HSE06 hybrid DFT run on GeSiO₄ [I4₁md, tetragonal] finished: formation energy from the elements = -2.20 eV per atom
r2SCAN+U run on Ti25WO53 [C2] finished: bulk modulus B_0 = 195 GPa
r2SCAN+rVV10, against HSE06's band edges run on Al₂SbAs [P-4m2, tetragonal], H at an interstitial site finished: donor ionization energy = 1.17 eV, defect acceptor level above the valence band edge = 0.51 eV, trap depth of the deepest defect level, relative to the nearest band edge = 0.51 eV, formation energy of interstitial H⁺ with the Fermi level at the valence band maximum = 1.37 eV
r2SCAN+rVV10 run on La₂BaTe₄(112) slab [I-42d, tetragonal] finished: surface energy σ = 0.65 J m⁻²
r2SCAN meta-GGA run on Ta2Os [I4/mmm], (112) surface finished: WF = 3.63 eV
HSE06 hybrid DFT run on LiInHfZrS6 [C2/c] finished: calculated smallest direct gap = 2.19 eV
DFT (PBEsol) run on Zn₂Rh₃Ca(21-32) slab [P6/mmm, hexagonal] finished: WF = 4.26 eV
r2SCAN+rVV10 run on InCdF₃(001) slab [P4/nmm, tetragonal] finished: IP = 4.83 eV
r2SCAN meta-GGA run on In₅Pt₃ [I4/m, tetragonal] finished: calculated band gap = 0.00 eV
r2SCAN meta-GGA run on Co₂FeTi [P4/mmm, tetragonal] finished: magnetic moment = 1.43 μ_B/atom
r2SCAN+rVV10 run on Al₂BaAs₂ [P2₁/c, monoclinic] finished: magnetic moment = 0.00 μ_B/atom
r2SCAN meta-GGA run on Cu₄BiK₂O₈ [P2/c, monoclinic] (remark: the magnetic order is undecided) finished: highest magnetic moment on any atom = 0.34 Bohr magnetons, spontaneous magnetization = 0.05 T, magnitude of the spin polarization at the Fermi level = 100 %, energy by which FM order is favored over the best competing order = 0.0 meV per magnetic atom
r2SCAN meta-GGA run on Cu₃AgI₄ [R3m, rhombohedral] finished: bulk modulus B_0 = 39 GPa
r2SCAN+rVV10 run on BeSi₄Te(10-10) slab [P3m1, trigonal] (remark: may be polar) finished: surface energy σ = 1.22 J m⁻²
r2SCAN meta-GGA run on RuAlF₆ [P2₁/c, monoclinic] finished: ρ = 4.42 g/cm^3, cohesive energy per atom = 4.73 eV per atom
r2SCAN meta-GGA run on AlGaF₆ [R-3, rhombohedral] finished: ρ = 3.94 g/cm^3, ΔE vs. competing phases = 4 meV per atom, cohesive energy per atom = 4.85 eV per atom
r2SCAN meta-GGA run on Au₄Nb₂Ta₇C₆(001) slab [P2/m, monoclinic] (remark: on (001), next to Au) finished: ΔE‡_diss(H₂O*, r²SCAN) = 1.62 eV, dissociative adsorption barrier of gas-phase H₂O (r2SCAN) = 1.37 eV, r2SCAN energy of H₂O fragments coadsorbed on neighboring sites = 0.91 eV, H₂O dissociation TS energy (r2SCAN) = 1.37 eV
TASK run on pyrochlore Pt₂Lu₂O₇ finished: calculated band gap = 2.16 eV
HSE06 hybrid DFT run on Al₄CuNa₃O₈ [P1, triclinic] finished: magnetic moment = 0.00 μ_B/atom
r2SCAN+U run on Ti3SnO8 [P2] finished: cell volume per atom = 10.7 Å^3/atom
r2SCAN meta-GGA run on LaSbSe [P4/nmm, tetragonal] finished: formation energy from the elements = -1.76 eV per atom
HSE06 hybrid DFT run on Mn₈Zn₇Mg₂₀O₃₅ [R-3, rhombohedral] finished: calculated smallest direct gap = 3.17 eV
r2SCAN+U run on FeNi₈Ca₉O₁₈ [C2/m, monoclinic] finished: cell volume per atom = 11.2 Å^3/atom
a hybrid's calculation of manganese's light (HSE06 ΔSCF on r2SCAN+U's structure, scaled to measurement) run on K3Sr2Ca2Bi3F20 [Cmmm] finished: photon energy of Mn(II) emission = 2.13 eV